DFT results

formula & space group & system & functional & remark & formation energy [eV/atom] & observed \\
\hline
Sn4RuP4 & P1 & - & r2SCAN & - & -0.18 & - \\
CaZnPb & P63mc & - & PBEsol & - & -0.41 & - \\
monoclinic IrSiTe & P2$_{1}$/c & - & HSE06 & doubtful: it includes the strain energy of another functional's geometry & -0.67 & - \\
monoclinic V$_{2}$MnBr$_{6}$ & C2/m & - & r2SCAN & not the ground state; doubtful: it includes the strain energy of another functional's geometry & -1.39 & - \\
rhombohedral ZrV$_{3}$C$_{4}$ & R$\bar{3}$m & - & r2SCAN & - & -0.62 & - \\
TiW3O8 & P2 & - & r2SCAN & - & -2.30 & - \\
rhombohedral ordered K$_{2.5}$Li$_{0.5}$Sb & R$\bar{3}$m & - & r2SCAN+D3(BJ) & - & -0.58 & - \\
orthorhombic PbCd$_{3}$SSe$_{3}$ & Pmm2 & - & BLYP & - & -0.68 & - \\
rhombohedral Zr$_{3}$NbS$_{8}$ & R$\bar{3}$m & ultrathin sheet, number of layers: 1 & r2SCAN+rVV10 & - & -1.62 & - \\
V3SiC & Cmcm & - & vdW-DF2 & doubtful: it includes the strain energy of another functional's geometry & -0.40 & - \\
rhombohedral ordered Ga$_{0.5}$Al$_{0.5}$P & R$\bar{3}$m & - & LDA & doubtful: it includes the strain energy of another functional's geometry & -0.30 & - \\
monoclinic CuZnGaS$_{3}$ & Cm & - & PET-OMat-S (machine-learned potential) & - & -0.64 & - \\
hexagonal Cu$_{11}$Al & P$\bar{6}$2m & - & BEEF-vdW & doubtful: it includes the strain energy of another functional's geometry & -0.03 & - \\
LaMn6Sn4Ge2 & P6/mmm & - & r2SCAN & doubtful & -0.24 & - \\
tetragonal Sn$_{2}$TiO$_{4}$ & P4$_{2}$/mbc & - & LDA & doubtful: it includes the strain energy of another functional's geometry & -2.37 & - \\
monoclinic VPt$_{3}$ & P2$_{1}$/m & - & r2SCAN & - & -0.50 & VPt3 (I4/mmm): formation enthalpy = -110 kJ/mol (direct synthesis calorimetry at 1473 K) \\
cubic CaYAuGe & F$\bar{4}$3m & - & LDA & doubtful: it includes the strain energy of another functional's geometry & -0.82 & - \\
InAlPSb & P2221 & - & WC & doubtful: it includes the strain energy of another functional's geometry & -0.19 & - \\
tetragonal Hf$_{4}$C$_{3}$N & P4/mmm & - & HSE06 & doubtful: it includes the strain energy of another functional's geometry & -1.30 & - \\
rhombohedral NbS$_{2}$ & R$\bar{3}$m & - & r2SCAN+rVV10 & doubtful: it includes the strain energy of another functional's geometry & -1.20 & NbS2 (phase not stated): formation enthalpy = -356 kJ/mol, or -1.23 eV/atom (298.15 K) \\
orthorhombic Ca$_{3}$HfTi$_{2}$Ir$_{3}$Ga$_{3}$ & Imm2 & - & r2SCAN & - & -0.50 & - \\
orthorhombic Mg$_{2}$HfZr$_{3}$In$_{2}$ & Fmmm & - & r2SCAN & - & -0.21 & - \\
hexagonal Sc$_{3}$NiPtCu$_{3}$ & P$\bar{6}$2c & - & PBEsol & - & -0.45 & - \\
cubic YScIr$_{6}$B & F$\bar{4}$3m & - & PBEsol & - & -0.68 & - \\
monoclinic Cu$_{2}$CdSnSe$_{3}$Te & Cm & - & LDA & doubtful: it includes the strain energy of another functional's geometry & -0.27 & - \\
monoclinic PdNb$_{2}$S$_{4}$Se$_{2}$ & C2/m & - & vdW-DF3-opt2 & - & -0.91 & - \\
monoclinic Ti$_{3}$RhCo$_{8}$ & P2/m & - & mBEEF & doubtful: it includes the strain energy of another functional's geometry & -0.34 & - \\
cubic BaSi$_{2}$ & P4$_{3}$32 & - & r2SCAN+SOC & doubtful: it includes the strain energy of another functional's geometry & -0.44 & BaSi2 (Pnma): formation enthalpy = -36.6 kcal/mol, or -0.529 eV/atom (298 K) \\
orthorhombic ThTlAuSeS$_{2}$ & Cmcm & - & TM & doubtful: it includes the strain energy of another functional's geometry & -1.10 & - \\
Sr4As2Te & Fd-3m & - & PET-OMAD-S (machine-learned potential) & - & -1.22 & - \\
trigonal HfWN & P3m1 & - & PBEsol & - & -0.78 & - \\
tetragonal Nb$_{2}$TaVGe$_{4}$Sb$_{4}$ & I4mm & - & LAK & doubtful: it includes the strain energy of another functional's geometry & -0.16 & - \\